Calculated properties

LDA gives ordered PbS$_{0.5}$Se$_{0.5}$ [P4/nmm, #129] (under uniaxial strain of -2.4% in the [001] direction) a computed smallest direct gap of 0.187 eV. When unstrained PbS0.5Se0.5 (alloy, Fm-3m) is measured, the band gap is 0.33 eV (300 K).